Calculated properties

rock-salt potassium bromide (No. 225), on the r2SCAN+rVV10 structure by CAM-B3LYP → calculated band gap 8.47 eV [measured: band gap = 7.6 eV]
hexagonal intermetallic Sc2Al (No. 194) by revTPSS → formation energy per atom -0.36 eV atom⁻¹
NaMgF3 (Pnma) by DFT-HSE06 → calculated band gap 9.25 eV
cubic cerium ruthenium phosphide CeRu4P12 (No. 204) by vdW-DF2 → formation energy per atom -0.52 eV atom⁻¹
cubic ytterbium cadmium sulfide Yb2CdS4 (No. 227) by HSEsol → μ_spin(Yb) 0.98 Bohr magnetons
LaCuOS (P4/nmm) by r2SCAN+D4 → volume 16.7 Å³ per atom [measured: volume = 17.00 Å³/atom (diffraction)]
hexagonal intermetallic Y5Pb3 (No. 193) by vdW-DF3-opt2 → formation energy per atom -0.63 eV atom⁻¹ [measured: formation enthalpy = -535.2 kJ/mol (direct isoperibol calorimetry)]
K3Ta2AsSe11 (Cc) by DFT-r2SCAN → cell length a 15.069 Å, lattice parameter b 13.179 Å, c-axis length 10.060 Å, beta 100.19 deg